Calculated properties

formula	space group	case	theory	remark	result	experiment
CuBa10B5N12	No. 84	(110)-oriented surface	r2SCAN meta-GGA	may be polar	E_surf 0.67 J/m^2	-
ScMoGaGe3	C2	(13-1) surface	r2SCAN meta-GGA	-	E_surf 1.23 J/m^2	-
IrAs2	No. 13	-	r2SCAN meta-GGA	-	volume 17.7 Å³ per atom	IrAs2 (P21/c): volume 17.34 Å³/atom (diffraction)
Al3F11	No. 12	(20-1)-oriented surface	r2SCAN meta-GGA	-	E_surf 1.18 J/m^2	-
Th3Ba2CSb3	No. 193	(11-22)-oriented surface	r2SCAN meta-GGA	-	E_surf 0.60 J/m^2	-
BaHfN2	P4/nmm	-	r²SCANh	-	calculated E_g 2.32 eV	band gap 2.17 eV (polycrystal, optical absorption edge)
MgGa2SiAs4	I-42m	Ge on As's site	r²SCAN, against HSE06's band edges	-	depth of the deepest CTL from the closest band edge 0.69 eV; acceptor level position above E_v 0.69 eV; classical barrier for nonradiative carrier capture 0.29 eV; acceptor-related photoluminescence band maximum ħω_max 0.58 eV	-
GaTlO2	No. 122	face: (0 0 1)	r²SCAN+rVV10	-	{001} Wulff area fraction 3 %	-
Ta2Sc7N7	No. 160	-	r2SCAN meta-GGA	-	E_f -1.83 eV per atom	-
Ta2In2Ba2O9	No. 164	-	r2SCAN meta-GGA	-	K_0 168 GPa	-
Al4NiZn2Ge4S12	No. 121	-	r²SCAN+rVV10	-	calculated E_g 1.67 eV	-
BeF2	No. 12	(010)-oriented surface	r²SCAN+rVV10	-	E_surf 0.31 J/m^2	-
Fe8Co2Si	C2/m	-	r2SCAN meta-GGA	-	magnetization M 2.21 μ_B/atom	-
GaAs	No. 62	-	HSE06 hybrid DFT	-	calculated minimum vertical gap between the valence and conduction bands 0.88 eV; calculated energy gap including spin-orbit interaction 0.85 eV	GaAs (phase not stated): band gap 1.43 eV (E0 gap); GaAs (sphalerite, F-43m): band gap 1.42 eV (298 K)
RhPt2Cu	P4/mmm	-	r2SCAN meta-GGA	-	volume 14.1 Å³ per atom	-
Ga4Sb2O9	No. 55	-	r2SCAN meta-GGA	-	magnetization M 0.00 μ_B/atom	-
Hf2TeS3	C2/m	-	r²SCAN+rVV10	-	G-modulus 21 GPa; Young's modulus (Y) 50 GPa	-
Li3FeAl2O6	P43212	neutral O vacancy, O-rich	r²SCAN+U	-	formation energy 5.48 eV	-
SnRh2Te	No. 11	(001)-oriented surface	RPBE	-	energy of hydrogen adsorption with the revised Perdew–Burke–Ernzerhof (RPBE) functional -0.21 eV	-
Rh2GeAs	Pmn21	(011) surface	r2SCAN meta-GGA	-	E_surf 1.50 J/m^2	-
InTiTaO6	P312	(10-11) surface	r2SCAN meta-GGA	-	E_surf 0.91 J/m^2	-
Al2Ru2Ta	No. 139	(001)-oriented surface	the study of adsorption in HSE06+D4 (starting from r²SCAN's structures)	-	ΔE_ads of H (HSE06-D4) -0.69 eV; adsorption energy E_ads of CO calculated using HSE06 with the D4 dispersion correction -1.79 eV; hydrogen adsorption energy minus CO adsorption energy from HSE06 with the D4 dispersion correction 1.10 eV	-
V3O4	P1	-	r²SCAN+U	-	largest local moment 2.13 μB; magnetization 0.00 T; FM stabilisation energy against the most favourable competing order -150 meV per magnetic atom	-
W3B2C2	P63/mmc	-	r2SCAN meta-GGA	-	density ρ 14.08 g/cc; ΔE vs. competing phases 92 meV/atom; atomization energy per atom 7.53 eV per atom; density of states at the Fermi energy 0.22 per eV per atom	-
TaNS	No. 198	-	r²SCAN+rVV10	-	E_f -1.20 eV per atom	-
chalcopyrite SnZnAs2	No. 122	-	HSE06 hybrid DFT	-	calculated minimum vertical gap between the valence and conduction bands 0.67 eV; calculated energy gap including spin-orbit interaction 0.56 eV; density ρ 5.44 g/cc; ΔE vs. competing phases -84 meV/atom	band gap 0.7 eV, band gap 0.7 eV (polycrystal, thermal gap from Arrhenius slope of high-temperature conductivity), density 5.53 g/cm³ (298 K, pycnometry)
SrYAl3O7	Cmm2	-	an estimate of Ce³⁺'s light (r²SCAN+U ΔSCF and a learned potential's force constants, scaled to measurement)	-	estimated Ce³⁺ 5d→4f emission energy 3.09 eV	-
Ba4NaB3N6	No. 229	-	DFT (PBEsol)	-	E_f -1.04 eV per atom	-
Pt4Rh2Si3	No. 139	(001)-oriented surface	the study of adsorption in HSE06+D4 (starting from r²SCAN's structures)	-	ΔE_ads of H (HSE06-D4) -0.54 eV; ΔE_ads of S (HSE06-D4) -1.31 eV; difference in adsorption energies ΔE_ads(H) − ΔE_ads(S) from D4-corrected HSE06 0.77 eV	-
PtLi2O3	No. 12	ion: O, by: vacancy, charge: 0, directions: 1	HSE06 (on a learned potential's structures, which DFT didn't relax again where its forces were small, with any size correction from that potential's own relaxations, and in HSE06's lattice)	here with no correction for the supercell's size	migration barrier for O by vacancies in a neutral cell along the easiest path, by HSE06 3.29 eV	-
Sr2ZrSiO6	Fm-3m	-	HSE06 hybrid DFT	-	calculated E_g 5.43 eV	-
Ni2W3CP	No. 227	-	r2SCAN meta-GGA	-	magnetization M 0.00 μ_B/atom	-